{"compound": "FePdB2", "space_group": "Pmc21, #26", "method": "LDA", "ΔH_f [eV per atom]": -0.23}
{"compound": "EuDyRh2As4", "space_group": "Immm, #71", "method": "PBE+U", "cell volume per atom [Å3/atom]": 20.1}
{"compound": "SnGe5N8", "space_group": "F-43m, #216", "system": "-0.8% uniaxial strain parallel to [001]", "method": "GLLB-SC", "remark": "doubtful", "harmonic mean of the directional hole effective masses [m0]": 0.951}
{"compound": "Pb2AlSbO6", "space_group": "P4/mmm", "method": "MACE-MPA-0 (machine-learned potential)", "ΔH_f [eV per atom]": -1.77}
{"compound": "TaW2", "space_group": "Fmmm, #69", "system": "(001)-plane biaxial strain: +1.5%", "method": "GGA-PBE", "near-Fermi-level density of states (DOS, window half-width ≈ 0.2 eV) [states/eV per atom]": 0.477, "average Fermi velocity [10⁵ m/s]": 7.190, "ΔE vs. the undeformed cell [meV per atom]": 9.016, "average in-plane stress (tensile positive) [GPa]": 5.535}
{"compound": "ScBi2GaO6", "space_group": "R-3, #148", "method": "MACE-MPA-0 (machine-learned potential)", "wavenumber of the lowest-lying optical phonon at the Brillouin zone centre (negative if imaginary) [cm⁻¹]": 85.81}
{"compound": "Cu3GeO4", "space_group": "Cm, #8", "method": "rev-vdW-DF2", "near-Fermi-level density of states (DOS, window half-width ≈ 0.2 eV) [states/eV per atom]": 0.523}
{"compound": "Ti3CN2", "space_group": "P-3m1, #164", "system": "+1.5% (0001) biaxial strain, out-of-plane dimension fixed", "method": "GFN1-xTB (tight binding)", "ΔE vs. the undeformed cell [meV per atom]": 7.722, "average in-plane stress (tensile positive) [GPa]": 8.016}
{"compound": "MgMnOSe", "space_group": "Pm", "system": "+1% biaxial strain in the (010) plane", "method": "GGA-PBE", "largest atomic spin magnetic moment [μ_B]": 3.900, "ΔE vs. the undeformed cell [meV per atom]": 1.301, "average in-plane stress (tensile positive) [GPa]": 1.302}
{"compound": "YLuAl2O6", "space_group": "P-3m1", "method": "GGA-PBE", "ΔH_f [eV per atom]": -3.21}
{"compound": "Mg3Pd3As4", "space_group": "P-43m", "method": "revTPSS", "remark": "doubtful: it includes the strain energy of another functional's geometry", "ΔH_f [eV per atom]": -0.25}
{"compound": "Zn2SeTe", "space_group": "P-4m2, #115", "method": "PET-OMat-S (machine-learned potential)", "bulk modulus [GPa]": 48}
{"compound": "Sb2S3", "system": "2D sheet", "method": "PBE+D4", "VBM depth below vacuum [eV]": 5.62}
{"compound": "MnFePd3Ni3", "space_group": "P-4m2, #115", "method": "GGA-PBEsol", "cell volume per atom [Å3/atom]": 12.5}
{"compound": "Mg3ZnO4", "space_group": "Pm-3m, #221", "system": "-1.2% uniaxial strain parallel to [111]", "method": "HSE06@PBE", "theoretical energy gap [eV]": 4.25}
{"compound": "Ru4GeSi3", "space_group": "R3, #146", "method": "PET-OMat-S (machine-learned potential)", "elastic modulus C44 [GPa]": 74.20}
{"compound": "InGa3Se3S", "space_group": "P3m1, #156", "system": "under 1 GPa pressure", "method": "LDA+SOC", "harmonic mean of the directional hole effective masses [m0]": 0.191}
{"compound": "wurtzite HgTe", "space_group": "P63mc, #186", "system": "(11-20)-plane biaxial strain: +1.2%", "expt.": "unstrained HgTe (F-43m): volume 33.50 Å³/atom (diffraction)", "method": "GGA-PBE", "cell volume per atom [Å3/atom]": 37.4}
{"compound": "TiTaCo2Si2", "space_group": "P21/m", "method": "GGA-PBE", "avg. NN distance at the Ta site (15 neighbors) [angstrom]": 2.859}
{"compound": "ilmenite-type LiNbO3", "space_group": "R-3, #148", "system": "(0001)-plane biaxial strain: -1.2%", "expt.": "unstrained LiNbO3 (R3c): smallest direct gap 4.12 eV (optical absorption)", "method": "HSE06@PBE", "theoretical smallest direct gap [eV]": 5.935}
{"compound": "K2OsF5Br", "space_group": "I4mm, #107", "method": "GGA-PBE", "ΔH_f [eV per atom]": -2.02}
{"compound": "Sn2SeTe", "system": "2D sheet, under an in-plane biaxial strain of +2%", "method": "HSE06@PBE", "CBM depth below vacuum [eV]": 3.42}
{"compound": "RuRhNi2Al4", "space_group": "R-3m, #166", "method": "SevenNet-0 (machine-learned potential)", "ΔH_f [eV per atom]": -0.81}
{"compound": "rhombohedral CsGeBr3", "system": "+2% (0001) biaxial strain, out-of-plane dimension fixed", "method": "GW (G0W0 from PBE)", "theoretical smallest direct gap [eV]": 2.993}
{"compound": "HgGaAlO4", "space_group": "R3m, #160", "method": "GGA-PBEsol", "remark": "doubtful", "harmonic mean of the directional hole effective masses [m0]": 0.757}
{"compound": "NbVGa6", "space_group": "C2/m, #12", "system": "+6.75% shear, axes [100] and [010]", "method": "LDA", "near-Fermi-level density of states (DOS, window half-width ≈ 0.2 eV) [states/eV per atom]": 0.227, "ΔE vs. the undeformed cell [meV per atom]": 19.73, "shear stress τ [GPa]": 6.442}
{"compound": "PTaC2", "space_group": "R3m", "method": "r²SCAN+rVV10+SOC", "near-Fermi-level density of states (DOS, window half-width ≈ 0.2 eV) [states/eV per atom]": 0.615, "average Fermi velocity [10⁵ m/s]": 2.599}
{"compound": "cubic Laves phase LuCo2", "space_group": "Fd-3m, #227", "expt.": "volume 15.06 Å³/atom (diffraction)", "method": "CHGNet 0.3.0 (machine-learned potential)", "cell volume per atom [Å3/atom]": 14.5}
{"compound": "MgAg2", "space_group": "Immm, #71", "system": "-1.5% uniaxial strain parallel to [001]", "method": "EAM (force field)", "remark": "doubtful: it relaxed to a cell whose proportions differ from the given one's by over 8%", "wavenumber of the lowest-lying optical phonon at the Brillouin zone centre (negative if imaginary) [cm⁻¹]": 79.94}
{"compound": "cubic perovskite SrSnO3", "system": "under 5 GPa pressure", "expt.": "SrSnO3 (Pnma): optical gap 3.88 eV (298 K, direct allowed transition, undoped, UV-visible absorption)", "method": "GW (G0W0 from PBE)", "theoretical energy gap [eV]": 3.54}
{"compound": "BaPbPI", "space_group": "Pmm2", "method": "PBE+D3(BJ)", "remark": "without LO-TO splitting", "maximum zone-center phonon frequency (no LO-TO splitting) [cm⁻¹]": 263}
{"compound": "ZrNbSi2", "space_group": "Pmmm", "method": "GGA-PBE", "ΔH_f [eV per atom]": -0.43}